DFT results

| Crystal | Space group | Method | Volume per atom [Å^3/atom] | experimental value |
|---|---|---|---|---|
| Ba2FeNiF8 | No. 8 | PET-OMat-S (machine-learned potential) | 15.8 | - |
| Hf2TiSnS8 | No. 6 | PBE+D3(BJ) | 21.1 | - |
| L1₀-ordered AgAu | - | WC | 17.0 | - |
| L12 Ni3Pd | Pm-3m | MEAM (force field) | 12.1 | - |
| YAl3N4 | No. 156 | GGA-PBE | 12.4 | - |
| ScInN2 | No. 59 | GGA-PBEsol | 11.9 | - |
| WTiO4 | No. 119 | GGA-PBE | 11.3 | - |
| Si2Te3S | No. 5 | GGA-PBE | 32.3 | - |
| GaAlNAs | No. 156 | GGA-PBEsol | 16.1 | - |
| RuTiO4 | No. 65 | CHGNet 0.3.0 (machine-learned potential) | 11.0 | - |
| SiAs2O7 | No. 14 | GGA-PBEsol | 10.7 | - |
| Zn4SeS3 | No. 215 | LDA | 19.5 | - |
| Ni2MnGa | No. 139 | GGA-PBE | 12.2 | - |
| Sr2HfSnO6 | No. 83 | GGA-PBEsol | 13.4 | - |
| IrO2 | No. 136 | SevenNet-0 (machine-learned potential) | 11.0 | volume = 10.68 Å³/atom (diffraction) |
| Sn2GeN4 | No. 122 | GGA-PBEsol | 12.7 | - |